Computed values

Calculations on Cu2ScInO4 (No. 166) with r²SCAN yield a volume of 13 Å³ per atom.
With HSE, we obtain for LiHf2N3 (Cmce) a volume of 15 Å³ per atom.
With r²SCAN, we obtain for Zn3FeO4 (No. 121) a volume of 12 Å³ per atom.
With r²SCAN, we obtain for ScCo3B2 (No. 191) (no spin) a volume of 10 Å³ per atom. As measured, ScCo3B2 (P6/mmm) has a volume of 10.23 Å³/atom (diffraction).
With r2SCAN+rVV10, we obtain for Ca2AsCl (No. 166) a volume of 26 Å³ per atom.
Calculations on NaSnP (No. 160) with r2SCAN+rVV10 yield a volume of 26 Å³ per atom.
With r²SCAN, we obtain for CsCaTaO4 (No. 11) a volume of 16 Å³ per atom.
With r²SCAN, we obtain for ThMgAsN (No. 129) a volume of 20 Å³ per atom.
With r²SCAN, we obtain for PaGa3 (No. 221) a volume of 20 Å³ per atom.
Calculations on YbOs4Sb12 (Im-3) with r²SCAN yield a volume of 24 Å³ per atom.
With r²SCAN, we obtain for CaMgP2O7 (No. 5) a volume of 12 Å³ per atom.
With r²SCAN, we obtain for Nb4CoGe (No. 97) a volume of 16 Å³ per atom.